Calculated properties

r²SCAN+rVV10 run on C17H21NO [P-1] finished: hole effective mass mh* at 5° from [100] = 1.2 m₀, effective mass of holes at 8° to the ac-plane normal = 9.5 m₀
r²SCAN+rVV10 run on InAl4Te7 [Pmn21] finished: hole effective mass along a = 2.4 m₀, c-axis hole mass mh,c = 3.9 m₀, mh* (∥ b) = 4.1 m₀
r²SCAN+rVV10 run on orthorhombic GeS [Pnma] finished: hole effective mass along a = 0.63 m₀, c-axis hole mass mh,c = 1.4 m₀, mh* (∥ b) = 1.8 m₀ [measured: hole mass 1.59 m_e (orthorhombic layered, along b, 77 K, ARPES), hole mass 2.44 m_e (orthorhombic layered, along c, 77 K, ARPES)]
r²SCAN+rVV10 run on AgCdCl5Cs2 [Cmc21] finished: hole effective mass along a = 2.2 m₀, c-axis hole mass mh,c = 5.2 m₀